PET-OMat-S (machine-learned potential) predicts that orthorhombic BaCuSi<sub>2</sub> [Cmcm] has a ΔH<sub>f</sub> of -0.25 eV per atom. DSH gives BaZrN2 [P4/nmm] (+3% uniaxial strain along [001], other dimensions held) a calculated min. direct gap of 2.458 eV. As measured, unstrained BaZrN2 (P4/nmm) has a smallest direct gap of 1.99 eV (298 K, diffuse reflectance). PET-OMat-S+D3(BJ) (machine-learned potential) gives Hf3Br2Cl4 [P3m1] (-2.25% biaxial strain in the (0001) plane) an energy difference ΔE with respect to the unstrained lattice of 10.81 meV atom⁻¹ and a mean in-plane normal stress in the tension-positive convention of -3.831 GPa. HSE06@PBE predicts that rhombohedral AlH<sub>3</sub> (aluminum hydride) [R-3c] (at 15 GPa) has a calculated min. direct gap of 4.735 eV. In experiments on AlH3 (R-3c) at ambient pressure, the optical gap is 3.72 eV (powder, UV-vis diffuse reflectance absorption edge). optPBE-vdW gives rhombohedral Na<sub>2</sub>RuBr<sub>6</sub> [R-3] a net magnetization of 0.22 Bohr magnetons per atom. PET-OMat-S (machine-learned potential) gives hexagonal FeNiSi [P6<sub>3</sub>/mmc] a compression modulus of 184 GPa. vdW-DF3-opt1 predicts that tetragonal tungsten trioxide [P4/ncc] (+1.5% uniaxial strain along [001]) has a V/N of 13.5 Å^3/atom. As measured, unstrained WO3 (P4/ncc) has a volume of 13.74 Å³/atom (diffraction). HSE06 gives rhombohedral Te (tellurium) [R-3] (at 0.5 GPa) an a of 12.23 angstrom, a c-axis length of 4.948 angstrom, a density of 5.946 g/cm³, a mean nearest-neighbour distance of 2.793 angstrom, a minimum first-shell distance around Te of 2.793 angstrom and a first-shell Te bond distance (max.) of 3.555 angstrom. In the lab, Te (rhombic) at ambient pressure shows a density of 6.24 g/cm³ (293 K). PBEsol predicts that orthorhombic Pd<sub>2</sub>CuAuZn [Cmcm] has a V/N of 14.1 Å^3/atom. PBEsol predicts that orthorhombic RuAgPtNiAl<sub>4</sub> [Pmmm] has a density of 8.685 g/cm³, a mean nearest-neighbour distance of 2.576 angstrom, an a of 3.055 angstrom, a cell parameter along the b axis of 5.971 angstrom, a c-axis length of 5.982 angstrom and an average of the 8 shortest interatomic distances from the Ru site of 2.543 angstrom. PET-OMat-S (machine-learned potential) gives cubic RuPt<sub>3</sub> [Pm-3m] a longitudinal wave velocity of the polycrystalline aggregate of 4.242 km/s, a shear sound speed (polycrystalline) of 2.054 km/s and a Debye temperature derived from elastic moduli of 277.7 K. PBEsol gives rhombohedral RbReF<sub>6</sub> [R-3m] (remark: doubtful: the average over energy may be far from the value at the Fermi level itself, and can even change the other way) a DOS within ~0.2 eV of E<sub>F</sub> of 0.981 states/eV per atom. GW (G0W0@r2SCAN) gives tetragonal CaWS<sub>4</sub> [I4<sub>1</sub>/a] a threshold energy for strong absorption (10 per micrometer) of 2.841 eV, a reflectance at 589 nm of 23.43 %, an index of refraction at 589 nm of 2.876, an imaginary refractive index (589 nm) of 0.000, an index of refraction at 193 nm of 2.102 and an imaginary refractive index (193 nm) of 1.501. BEEF-vdW predicts that orthorhombic HfTi<sub>2</sub>Fe<sub>3</sub>Rh<sub>3</sub>Ga<sub>3</sub> [Imm2] has a DOS within ~0.4 eV of E<sub>F</sub> of 0.301 states/eV per atom. r2SCAN+D3(BJ) predicts that monoclinic Hf<sub>2</sub>S<sub>3</sub>Te [C2/m] has a ΔH<sub>f</sub> of -1.66 eV per atom. r2SCAN gives rhombohedral Ti<sub>2</sub>VNi<sub>3</sub> [R-3m] a density of 6.930 g/cm³, a mean nearest-neighbour distance of 2.491 angstrom, an a of 4.823 angstrom, a c-axis length of 11.52 angstrom and an average of the 16 shortest interatomic distances from the Ti site of 2.836 angstrom.